DFT results

Within PBEsol, triclinic ruthenium tetraphosphide is found to have a cell volume per atom of 15.3 Å³/atom. When it is measured, the volume is 15.44 Å³/atom (diffraction).